Simulation summary

| Formula | Space group | Case | Theory | Remark | Volume [Å^3/atom] | measured |
|---|---|---|---|---|---|---|
| AlB2As3 | P3m1 | - | rVV10 | - | 17.9 | - |
| ordered Sc0.8In0.2N | I4/mmm | - | PET-OMAD-S (machine-learned potential) | - | 11.4 | - |
| alpha-Sr3P2O8 | R-3m | -0.8% biaxial strain in the (0001) plane | LDA | - | 12.1 | unstrained Sr3P2O8 (R-3m): volume = 12.76 Å³/atom (diffraction) |
| elpasolite Cs2LiLaCl6 | - | - | PBE | - | 31.9 | - |
| wurtzite LaN | P63mc | - | PBEsol | - | 21.3 | LaN (Fm-3m): volume = 18.62 Å³/atom (diffraction) |
| ordered Cd0.2Zn0.8Te | I-4m2 | - | bond-order (force field) | - | 28.6 | - |
| NbMoS4 | P-6m2 | - | GFN1-xTB (tight binding) | doubtful: it relaxed to a cell whose proportions differ from the given one's by over 8% | 17.0 | - |
| Hf4ZrC4O | R3m | +0.8% uniaxial strain along [1-100] | PBE | - | 12.6 | - |
| HfSi7C8 | R3m | - | PBE | - | 11.2 | - |
| GeBiSbTe4 | I-4m2 | - | PET-OMat-S (machine-learned potential) | - | 33.2 | - |
| cuprite Cu2O | - | -1.5% uniaxial strain along [111] | PBEsol | - | 12.8 | unstrained Cu2O (Pn-3m): volume = 12.97 Å³/atom (diffraction) |
| AgPd2Ge | Fm-3m | - | PBEsol | - | 15.1 | - |
| beta-BiI | - | - | revPBE+D3 | - | 41.5 | volume = 39.78 Å³/atom (diffraction) |
| thortveitite-type Mg2As2O7 | - | - | PET-MAD-S 1.6 (machine-learned potential) | - | 11.8 | volume = 11.77 Å³/atom (diffraction) |
| KCuVN2 | P-4m2 | -0.5% biaxial strain in the (001) plane | SevenNet-0 (machine-learned potential) | - | 15.1 | - |
| InAl2As3 | P3m1 | - | GFN1-xTB (tight binding) | - | 23.1 | - |
| WS2 | P63/mmc | - | r2SCAN+D3(BJ)-ATM | - | 18.2 | volume = 17.68 Å³/atom (diffraction) |
| ordered NiGe0.5Si0.5 | Pmc21 | - | LDA | - | 12.1 | - |
| ordered Zr0.5Ti0.5As | P3m1 | P3m1 order with 23% unlike pairs | PBEsol | - | 18.4 | - |
| TaNb4P5 | R-3m | - | PET-OMAD-S (machine-learned potential) | - | 16.0 | - |
| CdZnSe2 | P3m1 | - | r2SCAN | - | 25.6 | - |
| SnSi4CGe4 | R3m | at 3 GPa | GFN1-xTB (tight binding) | - | 20.7 | - |
| Si5Ge3Sn2 | R3m | at 0.5 GPa | GFN1-xTB (tight binding) | - | 24.2 | - |
| MnRhNiSn | F-43m | - | PET-OMat-S (machine-learned potential) | - | 14.8 | - |
| GdGaAl2O6 | Cm | - | PBEsol | - | 11.6 | - |
| SrPbTi2O6 | P4mm | - | PBEsol | - | 12.0 | - |
| Eu3Pt4In4 | I-43m | - | PBEsol | - | 24.1 | - |
| Ca2AsF | P-3m1 | - | PBEsol | - | 23.0 | - |
| PtPd2Cd | C2/m | - | PET-MAD-S 1.6 (machine-learned potential) | - | 16.0 | - |
| La2RuAlO6 | I4/m | - | SevenNet-0 (machine-learned potential) | - | 12.0 | - |
| Ta3MoVC5 | R3m | - | PET-OMat-S (machine-learned potential) | - | 10.7 | - |
| ordered Sn0.5Ge0.5 | F-43m | - | PET-OMat-S (machine-learned potential) | - | 30.0 | - |